DFT results

Within GGA-PBE, ScNi₂Al₁₀ [Cmcm] is found to have a magnetic moment per atom of 0.00 μB/atom.
Within GGA-PBE, Fe2PtPd [Pmmm] is found to have a magnetic moment per atom of 1.66 μB/atom.
A 2D sheet of VTe₂ was studied in r²SCAN, where its magnetic moment per atom equals 0.46 μB/atom.
MnCuZnAl [P4mm] (at 4 GPa) was studied in LDA, where its magnetic moment per atom equals 0.56 μB/atom.
MnSnSe₃ [R3] (+1% uniaxial strain along [0001]) was studied in WC, where its magnetic moment per atom equals 0.70 μB/atom.
Within LAK, L10 FePt is found to have a magnetic moment per atom of 1.82 μB/atom. Experiment gives FePt (P4/mmm) a net moment of 1.7 μB/atom.
Within PBE+U, BaNbMn4O8 [P4/m] is found to have a magnetic moment per atom of 0.00 μB/atom.
Within GGA-PBE, Lu₄NiAl₁₂ [Im3̄m] is found to have a magnetic moment per atom of 0.00 μB/atom.
tetragonal perovskite PbVO₃ (spins alternating (110) planes) was studied in GGA-PBE, where its magnetic moment per atom equals 0.00 μB/atom.
Within GGA-PBE, V₆Cu₆B [Fd3̄m] is found to have a magnetic moment per atom of 0.00 μB/atom.
Fe₃Ni₅Zn₂ [P4/mmm] (+6.75% shear strain between [100] and [001]) was studied in GGA-PBE, where its magnetic moment per atom equals 1.02 μB/atom.
Within r²SCAN, Pr₂TiAlO₆ [R3̄] (+1% uniaxial strain along [0001], other dimensions held) is found to have a magnetic moment per atom of 0.50 μB/atom.
Within GGA-PBE, CrNbN2 [P4/mmm] (+1.6% uniaxial strain along [001]) is found to have a magnetic moment per atom of 0.57 μB/atom.
Within GGA-PBEsol, Cd₄MnSe₅ [R3m] (at 4 GPa) is found to have a magnetic moment per atom of 0.50 μB/atom.
MnAuNiIn [F4̄3m] (+3.38% shear strain between [110] and [001]) was studied in vdW-DF, where its magnetic moment per atom equals 1.00 μB/atom.
Within GGA-PBEsol, KFeSe₂ [C2/c] is found to have a magnetic moment per atom of 0.00 μB/atom.